DFT results

In2Au [No. 225], -0.5% [001] uniaxial strain | DFT (PBEsol) | resistivity from phonons at 300 K (in the basal plane) 7.711 μΩ cm | resistivity from phonons at 300 K (along c) 7.838 μΩ cm | electron-phonon coupling constant λ 0.391 | electrons' mean free path at 300 K 15.34 nm [experiment: unstrained In2Au (Fm-3m): resistivity = 6.3 μΩ cm (273 K), resistivity = 8 μΩ cm (295 K, quoted from Jan et al.)]
Lu [No. 194], under 2 GPa | DFT (PBEsol) | resistivity at 300 K 37 μΩ cm [experiment: Lu (P63/mmc) at ambient pressure: resistivity = 58.2 μΩ cm (polycrystal, 295 K, handbook value)]
α-Ta2C [No. 164] | DFT (r2SCAN) | volume 14 Å³ per atom [experiment: volume = 13.77 Å³/atom (293 K, diffraction)]
Sn2CaSb2 [No. 164] | DFT (PBEsol) | formation energy -0.3 eV per atom